Experimentally, MgSiP2 (I-42d) has a band gap of 2.34 eV (chalcopyrite, UV-vis-NIR transmittance). HSE gives chalcopyrite MgSiP2 [I-42d] a calculated largest energy gap near the Fermi level of 2.005 eV and a calculated E_LUMO − E_HOMO of 2.005 eV.

r²SCAN predicts that a Ni-for-Zn substitution (next to 1 W, 5 Zn and 8 Zr) in Zr4WZn3 [P4/mmm] (1 out of 12) has a density of states N(E) averaged over approximately EF ± 0.4 eV of 0.727 states/eV per atom.

r²SCAN gives a neutral Ga vacancy in In2GaP3 [P-4m2] (24-atom simulation cell) (remark: doubtful: the moment doesn't fit the electron count, so bands are partly filled on this k-mesh) a net μ_spin per cell of 0.845 Bohr magnetons and a maximum atom-resolved spin moment of 0.355 Bohr magnetons.

GGA-PBEsol gives Al substituting for Zn (site 2 of 2) in CdHg2Zn2Te5 [P1] (1 in 6) (remark: doubtful: the k-mesh, or the interpolation on it, may be too coarse) a substitution energy of 0.6 eV.

HSE gives a Na-for-Hf substitution in HfTi3Nb2N6 [P4/mmm] (1 out of 4) (remark: doubtful: it includes the strain energy of another functional's geometry) a substitution energy of 2.0 eV.

GGA-PBEsol predicts that VFeMo6B8 [Cm] has an average distance d_avg from V to the 7 nearest atoms of 2.285 Å and an average distance d_avg from Fe to the 7 nearest atoms of 2.258 Å.

HSE gives an In-for-Pb substitution in SbPbF7 [P-1] (1 out of 4) (remark: doubtful: it includes the strain energy of another functional's geometry) a substitution energy of 1.6 eV.

optB88-vdW predicts that an O-for-N substitution in VNCl4 [P-1] (1 out of 6) has a net μ_spin per cell of 1 Bohr magnetons and a maximum atom-resolved spin moment of 1.011 Bohr magnetons.

mBEEF gives a MgTiZn2(1 1 0) slab [Fm-3m] (t_film = 11.1 Å) a density of states N(E) averaged over approximately EF ± 0.2 eV of 0.638 states/eV per atom.

PET-OMat-S (machine-learned potential) predicts that a Cr-for-Ga substitution in MAX-phase Mo2GaC (1 out of 8) has a substitution energy of 1.2 eV.

GGA-PBEsol gives a zircon-type ScAsO4(1 1 0) slab (t_film = 4.8 Å) a calculated min. direct gap of 3.258 eV.

SOGGA gives Pt2CuZn [I4/mmm] a density of states N(E) averaged over approximately EF ± 0.2 eV of 0.375 states/eV per atom and an average electron speed at the Fermi level of 7.544 10⁵ m/s.

PBEsol+U predicts that a neutral Li vacancy in Li2InAlSe4 [I-42m] (40-atom simulation cell) has a net μ_spin per cell of 0.998 Bohr magnetons and a maximum atom-resolved spin moment of 0.103 Bohr magnetons.

optB86b-vdW+SOC gives a UCuSb2(1 0 0) slab [P4/nmm] (t_film = 8.6 Å) (remark: doubtful: it includes the strain energy of another functional's geometry) a γ_surf of 1.2 J m⁻².

r²SCAN gives a Pt2AgTe3(0001) slab [P-3m1] (t_film = 10.3 Å) a calculated band gap of 0.0 eV.

HISS gives a KMnO4(0 0 1) slab [Pnma] (t_film = 11.1 Å) a calculated min. direct gap of 3.949 eV.

GGA-PBEsol predicts that a CaMg2Zn9(1 0 0) slab [C2/m] (t_film = 4.2 Å) has a work function of 4.1 eV.

HISS predicts that a Cd4HgS4Te(0 1 0) slab [Cm] (t_film = 6.3 Å) has a valence band maximum below the vacuum level of 6.4 eV.

PET-OMat-S (machine-learned potential) predicts that neutral antisite Sr on the Ba sublattice in BaSrPd2Zn2 [P-3m1] (relative to the pure elements, supercell of 24 atoms) has a formation energy E_f of -0.1 eV.

HISS predicts that Fe25Ir2 [Immm] (two dopants in close proximity) has a density of states N(E) averaged over approximately EF ± 0.4 eV of 0.394 states/eV per atom, an electron spin polarization in an energy window around EF of -57.15 % and a maximum atom-resolved spin moment of 3.105 Bohr magnetons.

LDA predicts that GeSi4O10 [F222] has a calculated largest energy gap near the Fermi level of 5.163 eV and a calculated E_LUMO − E_HOMO of 5.163 eV.

GGA-PBEsol gives neutral antisite Ir on the Au sublattice in ScIrAu2 [P4/mmm] (relative to the pure elements, supercell of 32 atoms) a formation energy E_f of 0.0 eV.

GGA-PBEsol predicts that an Ag-for-Cu substitution in Ca3Cu2Al7 [C2/m] (1 out of 6) has a substitution energy of 0.1 eV.

HISS gives GaAl2C [P6_3/mmc] (remark: doubtful) a density of states N(E) averaged over approximately EF ± 0.4 eV of 0.133 states/eV per atom.